First-principles data

SrZrO2I2 (space group P4mm) | PBE+D3(BJ) | unit-cell parameter a: 3.852 angstrom | c-axis length: 9.360 angstrom | calculated density: 5.557 g/cc | average nearest-neighbor distance: 2.570 angstrom
Au10CaHf (space group P6/mmm) | PET-OMat-S (machine-learned potential) | V/N: 21 A^3/atom
Cu (space group Fm-3m) | PBE+rVV10L | V/N: 12 A^3/atom [experiment: volume 11.81 Å³/atom (diffraction)]
GaInN2 (space group Cm), -3% uniaxial strain along [001] | GFN1-xTB (tight binding) | V/N: 15 A^3/atom
TaS2, sheet | PET-OMAD-S (machine-learned potential) (remark: without LO-TO splitting) | highest phonon wavenumber at q = 0 (without LO–TO splitting): 375 cm-1
GaO3Sc (space group R32) | MACE-MPA-0 (machine-learned potential) | V/N: 11 A^3/atom
CuSbSn8 (space group C222) | GGA-PBE | ΔEf: 0.1 eV atom⁻¹
HfO6Sr2Ti (space group P4/mmm), at 4 GPa | GGA-PBE | effective mass of electrons: 0.65 m₀